Calculations on LiV(HPO4)2 in P21212, #18 with r2SCAN+U+rVV10 yield an elastic shear modulus of 42 GPa and a Young's modulus of elasticity of 104 GPa.

With r²SCAN, we obtain for SrCoGe3 in I4mm, #107 an elastic shear modulus of 45 GPa and a Young's modulus of elasticity of 116 GPa.

Calculations on ScHfSi2 in Amm2 with r²SCAN yield an elastic shear modulus of 87 GPa and a Young's modulus of elasticity of 213 GPa.

Calculations on Ti3Mn2In in P3m1, #156 with r²SCAN yield an elastic shear modulus of 50 GPa and a Young's modulus of elasticity of 126 GPa.

Calculations on VWC in P3m1 with r²SCAN yield an elastic shear modulus of 169 GPa and a Young's modulus of elasticity of 424 GPa.

Calculations on GeAsSe in Pnna, #52 with r2SCAN+rVV10 yield an elastic shear modulus of 17 GPa and a Young's modulus of elasticity of 43 GPa.

With r²SCAN, we obtain for Fe4Ni5Zn in Pmmm, #47 an elastic shear modulus of 83 GPa and a Young's modulus of elasticity of 216 GPa.

Calculations on In2SiTe in I-42d with r²SCAN yield an elastic shear modulus of 22 GPa and a Young's modulus of elasticity of 58 GPa.

Calculations on Li2ZnGeO4 in Pc, #7 with r²SCAN yield an elastic shear modulus of 45 GPa and a Young's modulus of elasticity of 117 GPa.

Calculations on Mn24Al5 in I-43m, #217 with r²SCAN yield an elastic shear modulus of 61 GPa and a Young's modulus of elasticity of 144 GPa.

Calculations on Th4NSe3 in Cmmm with r²SCAN yield an elastic shear modulus of 45 GPa and a Young's modulus of elasticity of 118 GPa.

Calculations on Li2Mo(PO4)2 in P-3, #147 with r2SCAN+U yield an elastic shear modulus of 33 GPa and a Young's modulus of elasticity of 87 GPa.

With r²SCAN, we obtain for ScNb2O6 in P42/mnm an elastic shear modulus of 91 GPa and a Young's modulus of elasticity of 238 GPa.

With r²SCAN, we obtain for PrTl7 in Fm-3m (no spin) an elastic shear modulus of 12.6 GPa and a Young's modulus of elasticity of 34.2 GPa.

Calculations on eta2-CuAl in C2/m with r²SCAN yield an elastic shear modulus of 79 GPa and a Young's modulus of elasticity of 196 GPa. In experiments on it, the Young's modulus is 155 GPa.

With r²SCAN, we obtain for Sb2O5 in C2/c, #15 an elastic shear modulus of 89 GPa and a Young's modulus of elasticity of 224 GPa.

With r²SCAN, we obtain for YCuTe2 in P3m1, #156 an elastic shear modulus of 26 GPa and a Young's modulus of elasticity of 68 GPa.

With r²SCAN, we obtain for Fe3Co4Al in P4/mmm an elastic shear modulus of 122 GPa and a Young's modulus of elasticity of 305 GPa.

With r²SCAN, we obtain for LiCuO2 in C2/m, #12 an elastic shear modulus of 49 GPa and a Young's modulus of elasticity of 125 GPa.

With r²SCAN, we obtain for Pd3Si in Pm-3m, #221 an elastic shear modulus of 67 GPa and a Young's modulus of elasticity of 180 GPa.

Calculations on ZrMn4P2 in P42/mnm, #136 with r²SCAN yield an elastic shear modulus of 86 GPa and a Young's modulus of elasticity of 209 GPa.

With r²SCAN, we obtain for Fe5Co3 in Im-3m, #229 an elastic shear modulus of 122 GPa and a Young's modulus of elasticity of 306 GPa.

Calculations on CdO in Fm-3m, #225 with r²SCAN yield an elastic shear modulus of 53 GPa and a Young's modulus of elasticity of 143 GPa.

Calculations on Al3BC3 in P63/mmc, #194 with r²SCAN yield an elastic shear modulus of 62 GPa and a Young's modulus of elasticity of 166 GPa. When Al3BC3 (phase not stated) is measured, the shear modulus is 64 GPa (ceramic) and the Young's modulus is 163 GPa (ceramic).

Calculations on ScSbTe3 in R3m, #160 with r2SCAN+rVV10 yield an elastic shear modulus of 21 GPa and a Young's modulus of elasticity of 53 GPa.

With r²SCAN, we obtain for Ga3SiCN3 in Pm, #6 an elastic shear modulus of 133 GPa and a Young's modulus of elasticity of 328 GPa.

With r²SCAN, we obtain for Ti4Co4Ge7 in I4/mmm, #139 an elastic shear modulus of 103 GPa and a Young's modulus of elasticity of 258 GPa.

With r²SCAN, we obtain for PbAl2Sb2O7 in R32, #155 an elastic shear modulus of 25 GPa and a Young's modulus of elasticity of 66 GPa.

Calculations on AlB2-type CrB2 in P6/mmm, #191 with r²SCAN yield an elastic shear modulus of 198 GPa and a Young's modulus of elasticity of 461 GPa. In the lab, it shows a shear modulus of 175 GPa (single crystal, 300 K, rectangular parallelepiped resonance) and a Young's modulus of 540 GPa.

With r2SCAN+rVV10, we obtain for Fe2AuGaTe4 in I-42m, #121 an elastic shear modulus of 17 GPa and a Young's modulus of elasticity of 45 GPa.

Calculations on La3NiGe2 in Pnma, #62 with r²SCAN yield an elastic shear modulus of 29 GPa and a Young's modulus of elasticity of 75 GPa.

With r²SCAN, we obtain for TmMnSi in Pnma, #62 an elastic shear modulus of 62 GPa and a Young's modulus of elasticity of 151 GPa.